Q: What does MACE-MPA-0 (machine-learned potential) give for Pd3RuGe2Si2 in Pm?
A: The wavenumber of the lowest-lying optical phonon at the Brillouin zone centre (negative if imaginary) is 86.69 1/cm.

Q: What does MACE-MPA-0 (machine-learned potential) give for Li2PbNAs in P4/mmm (+1% biaxial strain in the (001) plane, other dimensions held)?
A: The wavenumber of the lowest-lying optical phonon at the Brillouin zone centre (negative if imaginary) is -60.86 1/cm.

Task: estimate the MACE-MPA-0 (machine-learned potential) result for dhcp aluminum.
Answer: wavenumber of the lowest-lying optical phonon at the Brillouin zone centre (negative if imaginary) 80.39 1/cm

Q: What does GFN1-xTB (tight binding) give for GeSi<sub>7</sub> in Amm2 (at p = 6 GPa)?
A: The wavenumber of the lowest-lying optical phonon at the Brillouin zone centre (negative if imaginary) is 64.50 1/cm.

Task: estimate the DFT (PBE) result for Al<sub>3</sub>GaSe<sub>6</sub> in R3.
Answer: wavenumber of the lowest-lying optical phonon at the Brillouin zone centre (negative if imaginary) 79.08 1/cm

Q: What does r2SCAN meta-GGA give for C16 Zr<sub>2</sub>Fe (uniaxially strained by +1.5% along [100])?
A: The wavenumber of the lowest-lying optical phonon at the Brillouin zone centre (negative if imaginary) is 78.14 1/cm.

Q: What does rigid-ion Morse (force field) give for MgZnO<sub>2</sub> in P3m1 (+0.5% isotropic strain within the (0001) plane)?
A: The wavenumber of the lowest-lying optical phonon at the Brillouin zone centre (negative if imaginary) is 140.1 1/cm.

Q: What does SevenNet-l3i5 (machine-learned potential) give for PtCo2NiSi8 in R3m?
A: The wavenumber of the lowest-lying optical phonon at the Brillouin zone centre (negative if imaginary) is 45.81 1/cm.

As measured, unstrained AlN (P63mc) has a refractive index of 2.11 (at 1550 nm, 300 K). As measured, unstrained AlN (zinc blende, F-43m) has an electronic permittivity of 4.2.
Q: What does PW91 give for 3C-aluminum nitride (-2% isotropic strain within the (111) plane)?
A: The wavenumber of the lowest-lying optical phonon at the Brillouin zone centre (negative if imaginary) is 658.5 1/cm, the direction-averaged optical dielectric constant is 4.530, the n<sub>avg</sub> (long-wavelength limit, mean over directions) is 2.128 and the birefringence (n<sub>e</sub> − n<sub>o</sub>) is 0.021.

Q: What does PBE+D3(BJ) give for WMoS<sub>2</sub>Se<sub>2</sub> in P-6m2 (+1.5% isotropic strain within the (0001) plane)?
A: The wavenumber of the lowest-lying optical phonon at the Brillouin zone centre (negative if imaginary) is 31.66 1/cm.

Task: estimate the MACE-MPA-0 (machine-learned potential) result for Mg<sub>4</sub>PbP<sub>2</sub>As<sub>2</sub> in P4/mmm.
Answer: wavenumber of the lowest-lying optical phonon at the Brillouin zone centre (negative if imaginary) -75.52 1/cm

Task: estimate the PET-OMAD-S (machine-learned potential) result for a 2D sheet of ScSb<sub>3</sub>SeTe<sub>5</sub>.
Answer: wavenumber of the lowest-lying optical phonon at the Brillouin zone centre (negative if imaginary) 42.87 1/cm

Task: estimate the SevenNet-l3i5 (machine-learned potential) result for CoPt<sub>3</sub>Cu<sub>3</sub> in Imm2.
Answer: wavenumber of the lowest-lying optical phonon at the Brillouin zone centre (negative if imaginary) 34.31 1/cm

Task: estimate the Tersoff (force field) result for GeSi<sub>5</sub> in Pmma (at p = 1.5 GPa).
Answer: wavenumber of the lowest-lying optical phonon at the Brillouin zone centre (negative if imaginary) 87.78 1/cm

Q: What does MACE-MPA-0 (machine-learned potential) give for Mg<sub>2</sub>SSe in R-3m?
A: The wavenumber of the lowest-lying optical phonon at the Brillouin zone centre (negative if imaginary) is 118.7 1/cm.

Experiment gives KTaO3 (Pm-3m) an electronic permittivity of 4.3 (single crystal, infrared reflectivity) and a refractive index of 2.24 (cubic perovskite, at 633 nm, 298 K).
Task: estimate the r2SCAN meta-GGA result for KTaO3 in Pm-3m.
Answer: wavenumber of the lowest-lying optical phonon at the Brillouin zone centre (negative if imaginary) -29.01 1/cm, direction-averaged optical dielectric constant 4.910, n<sub>avg</sub> (long-wavelength limit, mean over directions) 2.216 and birefringence (n<sub>e</sub> − n<sub>o</sub>) 0.000

Task: estimate the DFT (PBE) result for a 2D sheet of Sb<sub>2</sub>Se<sub>2</sub>Te.
Answer: wavenumber of the lowest-lying optical phonon at the Brillouin zone centre (negative if imaginary) 51.24 1/cm

Task: estimate the r2SCAN meta-GGA result for CuPt-ordered GaAlAs2 in R3m (+0.75% uniaxial strain along [0001]).
Answer: wavenumber of the lowest-lying optical phonon at the Brillouin zone centre (negative if imaginary) 70.50 1/cm

Q: What does DFT (PBE) give for Mg<sub>3</sub>ZnO<sub>4</sub> in Pm-3m (-0.8% isotropic strain within the (001) plane)?
A: The wavenumber of the lowest-lying optical phonon at the Brillouin zone centre (negative if imaginary) is 173.2 1/cm and the direction-averaged optical dielectric constant is 3.704.

Q: What does PET-OMat-S (machine-learned potential) give for Ag<sub>6</sub>SiMoO<sub>8</sub> in R3?
A: The wavenumber of the lowest-lying optical phonon at the Brillouin zone centre (negative if imaginary) is 43.90 1/cm.

Q: What does Stillinger-Weber (force field) give for Cd<sub>2</sub>SeTe in Pmn2<sub>1</sub>?
A: The wavenumber of the lowest-lying optical phonon at the Brillouin zone centre (negative if imaginary) is 59.52 1/cm.

Q: What does DFT (PBE) give for BaZrTe<sub>3</sub> in P6<sub>3</sub>/mmc?
A: The wavenumber of the lowest-lying optical phonon at the Brillouin zone centre (negative if imaginary) is -37.80 1/cm.

Task: estimate the DFT (PBEsol) result for TaRuN in P4/nmm.
Answer: wavenumber of the lowest-lying optical phonon at the Brillouin zone centre (negative if imaginary) 69.87 1/cm

Q: What does MACE-MPA-0 (machine-learned potential) give for PtCu<sub>5</sub>Sn<sub>6</sub> in C2/m?
A: The wavenumber of the lowest-lying optical phonon at the Brillouin zone centre (negative if imaginary) is 46.18 1/cm.

Q: What does DFT (PBEsol) give for YCr<sub>2</sub>B<sub>6</sub> in Immm?
A: The wavenumber of the lowest-lying optical phonon at the Brillouin zone centre (negative if imaginary) is 168.1 1/cm.

Q: What does DFT (PBEsol) give for ScInN<sub>2</sub> in P4/mmm (uniaxially strained by -1.5% along [001])?
A: The wavenumber of the lowest-lying optical phonon at the Brillouin zone centre (negative if imaginary) is 149.8 1/cm.

Q: What does SevenNet-0 (machine-learned potential) give for Mg4ZnO5 in R-3m?
A: The wavenumber of the lowest-lying optical phonon at the Brillouin zone centre (negative if imaginary) is 100.9 1/cm.

Task: estimate the MACE-MPA-0 (machine-learned potential) result for MoCo<sub>3</sub>Ge<sub>4</sub> in R3.
Answer: wavenumber of the lowest-lying optical phonon at the Brillouin zone centre (negative if imaginary) 105.3 1/cm

Task: estimate the DFT (PBEsol) result for zinc-blende mercury selenide in F-43m (+1.5% isotropic strain within the (001) plane).
Answer: wavenumber of the lowest-lying optical phonon at the Brillouin zone centre (negative if imaginary) 119.1 1/cm

Q: What does PET-OMat-S (machine-learned potential) give for Pb<sub>2</sub>SbNbTe<sub>6</sub> in P-3m1?
A: The wavenumber of the lowest-lying optical phonon at the Brillouin zone centre (negative if imaginary) is -106.0 1/cm.

Task: estimate the optB88-vdW result for hcp In in P63/mmc.
Answer: wavenumber of the lowest-lying optical phonon at the Brillouin zone centre (negative if imaginary) 32.10 1/cm

Task: estimate the DFT (PBE) result for SnSiGe<sub>2</sub> in P-4m2.
Answer: wavenumber of the lowest-lying optical phonon at the Brillouin zone centre (negative if imaginary) 68.28 1/cm